First-principles data

According to DFT-PBE, Fe3Ge [Pm-3m] has a D(E) averaged from about 0.2 eV below to about 0.2 eV above E$_{F}$ of 0.709 states/eV per atom, a Fermi-surface average of v$_{F}$ of 2.503 10⁵ m/s, a spin polarisation in the vicinity of the Fermi level of -62.61 % and a largest single-site spin moment (m$_{max}$) of 2.133 Bohr magnetons. In experiments on it, the ordered moment is 2.2 μB (for Fe, magnetization and Mossbauer spectroscopy). At the DFT-PBEsol level, Nb$_{3}$VC$_{2}$N$_{2}$ [No. 8] (ε = +2% along [001], all other strain components zero) shows a D(E) averaged from about 0.2 eV below to about 0.2 eV above E$_{F}$ of 0.573 states/eV per atom, a strain energy of 6.532 meV atom⁻¹ and a stress along the uniaxial loading direction (positive for tension) of 10.07 GPa. According to DFT (r2SCAN), Mn$_{5}$FeSn$_{2}$ [No. 38] (pressurized to 10 GPa) has a D(E) averaged from about 0.2 eV below to about 0.2 eV above E$_{F}$ of 0.758 states/eV per atom, a spin polarisation in the vicinity of the Fermi level of 12.60 % and a largest single-site spin moment (m$_{max}$) of 2.065 Bohr magnetons. At the DFT-PBE level, CrFeIr4Ge2 [R-3m] shows a D(E) averaged from about 0.2 eV below to about 0.2 eV above E$_{F}$ of 0.807 states/eV per atom, a spin polarisation in the vicinity of the Fermi level of 9.36 % and a largest single-site spin moment (m$_{max}$) of 2.989 Bohr magnetons.